## Pb3Sc5 (P63/mcm)
PBE results
total magnetic moment per atom: 0.0 μB per atom

## manganese(II) metasilicate clinopyroxene
r2SCAN0 results
volume per atom: 11 A^3/atom
measured: volume = 11.39 Å³/atom (diffraction)

## antifluorite diberyllium carbide
SCAN results
incompressibility: 211 GPa

## inverse spinel diiron nickel tetraoxide (Imma)
PBEsol results
total magnetic moment per atom: 0.3 μB per atom
measured: NiFe2O4 (Fd-3m): saturation moment per atom = 0.327 μB (annealed, extrapolated to 0 K)

## cobaltous carbonate (CoCO3) (R-3c)
LAK results
computed band gap: 1.8 eV

## NdVO4 (I41/amd)
RPBE results
top Γ-point phonon frequency ν_max with the long-range dipole-dipole (LO-TO) correction: 897 1/cm

## gallium bromide (GaBr3) (P21/c)
LAK results
a-axis lattice constant: 8.912 Å
b: 5.614 Å
unit cell dimension c: 11.032 Å
lattice angle β: 107.73 degrees

## CdI6Tl4 (P4/mnc)
AM05 results
computed smallest valence-to-conduction band separation at the same k-point: 2.08 eV
measured: band gap = 2.8 eV (direct)

## fluorite TbO2 (Fm-3m), 4f electrons in the valence
PBE0 results
Tb spin moment: 6.61 Bohr magnetons
measured: ordered moment = 6.25 μB (for Tb)

## NaYTe4O10 (P42/nbc)
HSE06, corrected for spin-orbit coupling results
formation enthalpy: -1.6 eV atom⁻¹

## alpha-BeCl2 (Ibam)
PET-OMat (a learned potential that was trained on PBE), at its own relaxed structure and not DFT's results
formation enthalpy: -1.4 eV atom⁻¹
measured: formation enthalpy = -490.8 kJ/mol (orthorhombic, 298 K)

## manganese(II) aluminate spinel (Fd-3m)
r2SCAN0 results
formation enthalpy: -3.1 eV atom⁻¹
measured: formation enthalpy = -2100.4 kJ/mol (cubic, 298 K)

## K2Hg3Sn2S8 (Aea2)
vdW-DF3-opt2 results
volume per atom: 27 A^3/atom
measured: volume = 27.20 Å³/atom (293 K, diffraction)

## Na2OSb2Ti2 (I4/mmm)
optB86b-vdW results
volume per atom: 20 A^3/atom
measured: volume = 20.40 Å³/atom (diffraction)

## eta-TiNi3 (P63/mmc)
r2SCAN-L results
formation enthalpy: -0.5 eV atom⁻¹
measured: formation enthalpy = -169 kJ/mol, or -0.437 eV per atom (by direct synthesis calorimetry)

## C40 niobium disilicide
r2SCAN+D4 results
a-axis lattice constant: 4.781 Å
unit cell dimension c: 6.566 Å
measured: a = 4.785, c = 6.576 Å (CrSi2 type (C40), X-ray diffraction)

## hexagonal InSc3 (P63/mmc)
rVV10 results
total magnetic moment per atom: 0.3 μB per atom
measured: saturation moment per atom = 0.03 μB

## molybdenum hemicarbide (Mo2C) (Pbcn)
PET-OMATPES (a learned potential that was trained on r2SCAN), at its own relaxed structure and not DFT's results
formation enthalpy: -0.1 eV atom⁻¹
measured: formation enthalpy = -52.3 kJ/mol, or -0.181 eV/atom (orthorhombic, 298 K)

## BiEuO9W2 (Pnma)
r2SCAN0 results
Eu spin moment: 5.90 Bohr magnetons

## CdI2-type magnesium diiodide (P-3m1)
r2SCAN+D4 results
a-axis lattice constant: 4.165 Å
unit cell dimension c: 6.973 Å
measured: a = 4.14, c = 6.9 Å (CdI2 type)

## MnO4V2 (Fd-3m)
r2SCANh results
total magnetic moment per atom: 0.4 μB per atom
measured: saturation moment per atom = 0.3 μB (spinel, 4.2 K)

## 413 MAX phase AlN3Ti4
PBEsol results
formation enthalpy: -1.6 eV atom⁻¹

## zirconium silicon sulfide (ZrSiS) (P4/nmm)
LDA results
incompressibility: 148 GPa
measured: bulk modulus = 141 GPa (tetragonal PbFCl-type, high-pressure synchrotron XRD)

## cubic GaS8V4
r2SCAN results
cohesive energy per atom: 4.61 eV atom⁻¹